crystal & space group & case & observed & functional & remark & E$_{vac}$ − E$_{CBM}$ [eV] \\
\hline
GePb$_{3}$C$_{3}$Sn(11$\bar{2}$0) surface & P3m1, #156 & d$_{slab}$ = 7.9 Å & - & DFT (PBEsol) & - & 4.41 \\
BiSbI$_{6}$ & R3, #146 & nanosheet, 2-layer & - & PBE+D3(BJ) & - & 3.92 \\
BaNCSCl(010) surface & P2$_{1}$/m, #11 & d$_{slab}$ = 4.6 Å & - & DFT (PBEsol) & - & 2.34 \\
ScGaO$_{3}$(001) surface & Pnma, #62 & d$_{slab}$ = 10.0 Å & - & HSEsol & - & 3.08 \\
ZrO$_{2}$(100) surface & P4$_{2}$/nmc, #137 & d$_{slab}$ = 9.0 Å & ZrO2 (phase not stated): electron affinity 2.4 eV & r2SCAN meta-GGA & - & 1.83 \\
B$_{2}$NP(11$\bar{2}$0) surface & R3m, #160 & d$_{slab}$ = 7.3 Å & - & HSEsol & - & 4.48 \\
Si(110) surface & - & 5.8 Å film with H-terminated surfaces & - & DFT (PBE) & - & 3.38 \\
SnGeSe2 & Pmc21 & sheet, 1 layer & - & DFT-LDA & doubtful & 4.02 \\
HfSnS$_{4}$(110) surface & Imma, #74 & d$_{slab}$ = 5.1 Å & - & optB88-vdW & - & 4.97 \\
ordered W$_{0.5}$Mo$_{0.5}$O$_{2}$ & Cm, #8 & nanosheet, 3-layer & - & HSEsol & - & 5.54 \\
altaite (PbTe) & - & (001)-oriented surface, d$_{slab}$ = 12.9 Å & PbTe (Fm-3m): electron affinity 4.6 eV (photoemission) & DFT (PBEsol) & doubtful: the k-points may have missed a band edge, or a crossing of bands & 3.54 \\
In3PAsSb & Imm2 & (100) surface, 6.5 Å film & - & DFT (PBEsol) & - & 4.60 \\
Sn$_{3}$S$_{2}$Se$_{4}$ & C2/m, #12 & nanosheet, 2-layer & - & PBE+D3(BJ) & - & 5.23 \\
Nb$_{2}$O$_{5}$(010) surface & Pmmn, #59 & d$_{slab}$ = 12.8 Å & Nb2O5 (phase not stated): electron affinity 4.33 eV & DFT (PBEsol) & - & 4.51 \\
Li$_{2}$HfO$_{3}$(100) surface & C2/m, #12 & d$_{slab}$ = 4.7 Å & - & rVV10 & - & 1.72 \\
Ag$_{2}$S(010) surface & Cmcm, #63 & d$_{slab}$ = 14.8 Å & Ag2S (P21/c): electron affinity 3.66 eV & DFT (PBE) & - & 4.24 \\
AgBiS$_{2}$(11$\bar{2}$0) surface & R$\bar{3}$m, #166 & d$_{slab}$ = 8.1 Å & - & PW91 & - & 3.85 \\
rutile-type MgF$_{2}$(100) surface & - & d$_{slab}$ = 7.0 Å & - & DFT (PBE) & - & 3.13 \\
KYF$_{4}$(11$\bar{2}$0) surface & R$\bar{3}$m, #166 & d$_{slab}$ = 4.0 Å & - & HSE06@PBE & - & 1.01 \\
Cd$_{3}$F$_{2}$Br$_{4}$(100) surface & I4/mmm, #139 & d$_{slab}$ = 7.9 Å & - & DFT (PBEsol) & - & 4.81 \\
Pb$_{4}$SnSe$_{5}$(010) surface & R$\bar{3}$m, #166 & d$_{slab}$ = 4.3 Å & - & DFT-LDA & - & 3.66 \\
ordered InAlSe$_{1.5}$Te$_{1.5}$ & - & nanosheet & - & AM05 & doubtful & 4.97 \\
PdHfO$_{3}$(11$\bar{2}$0) surface & R$\bar{3}$, #148 & d$_{slab}$ = 8.2 Å & - & r2SCAN meta-GGA & doubtful: the cells may differ in a second way, such as a distortion that only some of them made, so their differences needn't come from the stated change & 5.25 \\
MgO & - & film, in (110) orientation,, thickness: approx. 10 Å & - & r2SCAN meta-GGA & - & 2.27 \\